## C7H8O2Te (space group No. 2), at 2 GPa
r2SCAN+D3(BJ) results
remark: without LO-TO splitting
highest optical phonon frequency at Γ: 3241 cm^-1

## CmSe2 (space group No. 225)
DFT-r2SCAN results
DOS within ~0.2 eV of EF: 0.714 states/eV per atom
average vF: 4.069 10⁵ m/s
spin polarization near the Fermi level: 13.33 %
highest spin moment of any atom: 6.425 Bohr magnetons

## delafossite CuGaO2 (space group No. 166), +1.12% shear strain between [1-100] and [0001]
evGW0@PBEsol results
theoretical band gap Eg: 2.32 eV
lab value: unstrained CuGaO2 (R-3m): band gap = 2.55 eV (powder, optical absorption)

## C18H8O4 (space group No. 14)
rVV10 results
harmonic mean of the directional hole effective masses: 5.958 m₀

## ordered YTe0.5S0.5 (space group No. 160)
DFT-r2SCAN results
calculated density: 5.603 g cm⁻³
nearest-neighbor distance averaged over all atoms: 2.835 Å
unit cell dimension a: 4.030 Å
c-axis lattice parameter: 21.33 Å
shortest Y nearest-neighbor distance: 2.721 Å

## Fe3In2Si4 (space group No. 63)
DFT-r2SCAN results
formation energy per atom: 0.07 eV atom⁻¹

## 3R-TaSe2 (space group R3m), at 2 GPa
rev-vdW-DF2 results
theoretical band gap Eg: 0.00 eV
lab value: TaSe2 (R3m) at ambient pressure: band gap = 0 eV (a metal, no gap)

## Ga2AlP3 (space group No. 21)
DFT-PBEsol results
arithmetic mean of the Voigt and Reuss shear moduli: 50.26 GPa
Young's modulus (Voigt–Reuss–Hill average): 126.0 GPa
ν (Hill average): 0.254
empirical Vickers hardness estimate: 7.590 GPa
longitudinal acoustic velocity (polycrystalline average): 6.554 km/s

## GdCuAl4Ge2 (space group R-3m)
SevenNet-l3i5 (machine-learned potential) results
elastic modulus C44: 23.39 GPa
ν (Hill average): 0.370
longitudinal acoustic velocity (polycrystalline average): 4.771 km/s
isotropic aggregate VS: 2.166 km/s
Debye temperature ΘD from the average sound velocity: 271.1 K

## Ga2Te2ClBr (space group P-1), P-1 order with 100% unlike pairs
r2SCANh results
remark: doubtful: it includes the strain energy of another functional's geometry
ΔE vs. Cm order: -0.334 meV per atom

## MgV2O4 (space group No. 141), at 2.5 GPa
SCAN results
magnetization M: 0.00 μB per atom

## KNbN2 (space group No. 227)
PET-MAD-S 1.6+D3(BJ) (machine-learned potential) results
remark: without LO-TO splitting
highest optical phonon frequency at Γ: 1090 cm^-1

## TiHf2VO8 (space group C222), +1% biaxial strain in the (100) plane
WC results
magnetization M: 0.08 μB per atom

## Ba4MnCuSi6 (space group No. 42)
DFT-r2SCAN results
remark: not the ground state
longitudinal acoustic velocity (polycrystalline average): 4.940 km/s
isotropic aggregate VS: 3.019 km/s
Debye temperature ΘD from the average sound velocity: 335.2 K

## AgYIn2I6 (space group No. 146)
r2SCAN-L results
effective mass of electrons: 0.81 m₀

## ordered GeS0.8Se0.2 (space group No. 87)
DFT-PBEsol results
elastic modulus C44: 29.67 GPa
ν (Hill average): 0.214
longitudinal acoustic velocity (polycrystalline average): 5.305 km/s
isotropic aggregate VS: 3.199 km/s
Debye temperature ΘD from the average sound velocity: 391.0 K

## C18Br2F10N2S2 (space group P21/c), at 4 GPa
r2SCAN+D3(BJ)-ATM results
average volume per atom: 11.9 Å^3/atom
lab value: C18Br2F10N2S2 (P21/c) at ambient pressure: volume = 14.10 Å³/atom (110 K, diffraction)

## Hf3Fe (space group No. 223)
AM05 results
remark: not the ground state
magnetization M: 0.21 μB per atom

## NiAgCu6 (space group No. 25)
DFT-HSE06 results
DOS within ~0.2 eV of EF: 0.282 states/eV per atom

## Be2CuGaTe4 (space group No. 121)
SevenNet-l3i5 (machine-learned potential) results
remark: without LO-TO splitting
highest optical phonon frequency at Γ: 422 cm^-1

## VCd3 (space group No. 221), -1% uniaxial strain along [110]
AM05 results
remark: not the ground state
DOS within ~0.2 eV of EF: 1.025 states/eV per atom
average vF: 2.914 10⁵ m/s
spin polarization near the Fermi level: 26.41 %
highest spin moment of any atom: 2.455 Bohr magnetons
strain energy: 0.520 meV per atom
uniaxial tensile stress (negative in compression): -0.791 GPa

## Pd2Se3 (space group No. 166)
DFT-r2SCAN results
DOS within ~0.2 eV of EF: 0.522 states/eV per atom

## MgK2SiTeSe3 (space group No. 8), on the lattice of MgTl2SiTeSe3
r2SCANh results
theoretical smallest direct gap: 3.234 eV
median photon energy hν for optical transitions: 6.513 eV

## Zr2Ag2In3Sn (space group No. 69)
DFT-r2SCAN results
formation energy per atom: -0.31 eV atom⁻¹